DFT-PBEsol run on yttrium hexaboride in Pm-3m, at 2.5 GPa finished: lattice constant a = 4.057 Å, density = 3.824 g/cm³, mean distance to the nearest neighbour = 1.807 Å, shortest distance from Y to its first shell of neighbours = 2.980 Å, longest distance from Y to its first shell of neighbours = 2.980 Å, change in volume = -1.367 %; vs observed: YB6 (D2_1 (CaB6 type), Pm-3m) at ambient pressure: a = 4.07 Å; YB6 (cubic, Pm-3m) at ambient pressure: density 3.72 g/cm³ (theoretical density)
DFT (LDA) run on rocksalt burnt lime finished: volume = 13.1 Å³/atom; vs observed: volume 13.97 Å³/atom (293 K, diffraction)
GLLB-SC run on rocksalt barium monosulfide in Fm-3m, biaxial ε∥ = -0.75%, (111) plane finished: hole mass (harmonic mean over directions) = 0.687 m_e
DFT (LDA) run on TaGe in P6_3/mmc finished: density of states within about 0.2 eV of the Fermi level = 0.831 states/eV per atom
DFT-PBEsol run on Zr3MoAl2N2 in P3m1, on the lattice of Ti3MoAl2N2 finished: phonon-limited resistivity at 300 K = 26.8 μΩ cm
optB88-vdW run on rocksalt calcium monoselenide, +2.25% uniaxial deformation along [001], cell otherwise fixed finished: calculated smallest direct gap = 2.959 eV; vs observed: unstrained CaSe (Fm-3m): smallest direct gap 4.9 eV (at an unstated temperature)
DFT-r2SCAN run on NbTaVC2 in R3m finished: resistivity times mean free path, ρλ (along c) = 11.00 10⁻¹⁶ Ω m²
DFT-PBEsol run on YAuGa in P6_3/mmc finished: calculated band gap = 0.00 eV
DFT (LDA) run on MgZnSSe in P3m1 finished: volume = 21.8 Å³/atom
PET-OMAD-S (machine-learned potential) run on rock-salt ScSb in Fm-3m finished: volume = 24.4 Å³/atom; vs observed: volume 25.14 Å³/atom (diffraction)
AM05 run on AlBN2 in P3m1, biaxial ε∥ = +1.2%, (10-10) plane finished: volume = 8.4 Å³/atom
DFT-PBEsol run on BeZnS2 in P3m1 finished: hole mass (harmonic mean over directions) = 0.547 m_e, shear modulus (Hill average) = 44.38 GPa, Young's modulus (Hill average) = 113.5 GPa, elastic constant C11 = 142.0 GPa, elastic constant C12 = 56.79 GPa